DFT results

Formula  Symmetry  Case  expt.  Theory  Remark  Calculated band-gap energy [eV]
TaNbW2  Fm-3m  -  -  HSE  -  0.00
Sr2Sc2O5  P4/mmm  uniaxial [100] strain of -3%, laterally clamped  -  vdW-DF2  -  2.05
Zr3S2Se2Te2  P-3m1  -  -  rev-vdW-DF2  -  0.00
Cr2PtPdNi2  P4/mmm  -  -  PBEsol+DMFT  not the ground state  0.00
magnesium metaborate (MgB2O4)  I4/m  -  -  HSE  -  6.58
RbGaBr6  P1  -  -  EV93  -  2.43
MgCdZnHgTe4  Pmm2  [010] axis strained uniaxially by -1%  -  GGA-PBEsol  -  0.64
Ge9C  I-4  -  -  OFR2  -  0.52
Na2AlGaTe4  Pc  -  -  HSE  -  2.58
BeMg3S2Se2  R3m  under biaxial strain of -2.25% in the (10-10) plane  -  rSCAN  -  3.10
Sc3SiN2  P63/mmc  6 GPa  -  r²SCAN  -  0.00
Ba4Zr3O10  I4/mmm  -  -  MGGAC  -  3.90
open-framework Si (Si24)  Cmcm  +2.25% shear strain between [010] and [100]  unstrained Si (Si24, orthorhombic, Cmcm): band gap 1.3 eV (direct, approximate value)  r²SCAN  -  0.69
PtCu3  Pm-3m  biaxially strained by +2% in the (110) plane, cell otherwise fixed  unstrained PtCu3 (ordered L1_2, Pm-3m): band gap 0 eV (metallic, no gap)  GGA-PBEsol  -  0.00
La2YScO6  P-6m2  [0001] axis strained uniaxially by -1%  -  B3PW91  -  3.41
W2Si3Ge  Amm2  [100] axis strained uniaxially by +2.4%  -  BLYP  -  0.00
wurtzite gallium monophosphide  P63mc  6 GPa  GaP (wurtzite, P63mc): band gap 2.13 eV (nanostructure, 4 K)  GGA-PBEsol  -  1.30
Sr4Cu6AlGa  Fmm2  -  -  HSE  -  0.00
Zn5OTe4  I-4  -  -  GW (G0W0 from r²SCAN)  -  1.62
Nb5Se4  I4/m  [100] axis strained uniaxially by -0.75%  unstrained Nb5Se4 (I4/m): band gap 0 eV (a metal, no gap)  r²SCAN  -  0.00
CrPt12Zn3  P4/mmm  biaxially strained by -1.5% in the (001) plane, cell otherwise fixed  -  HSE  -  0.00
YbScRh2Te2  P-4m2  under biaxial strain of +0.5% in the (001) plane  -  HSE  4f levels left out  0.00
CoGaO3  P63/mmc  -  -  HSE  -  3.98
Zr2Pt2Se5Te3  Pm  -  -  r²SCAN  -  0.00
AuCl3  P21/c  +1% biaxial strain in the (001) plane  -  HSE06+D3  -  2.60
W2Ir4CuNi  P4/nmm  -  -  HSE  -  0.00
sodium acid fluoride (NaHF2)  R-3m  -  -  HSE  -  9.10
Zr2RuPt3Si4  P-4m2  at 10 GPa  -  HSE  -  0.00
TiAgNiGa  F-43m  -  -  r²SCAN  -  0.00
Hf2Zr2S7Se  P3m1  -  -  HSE06+D3(BJ)  -  1.17
Zr2MnRh  P4/mmm  P4/mmm order with 33% unlike pairs  -  GGA-PBEsol  -  0.00
Al2PSb  P3m1  -  -  GGA-PBEsol  -  0.24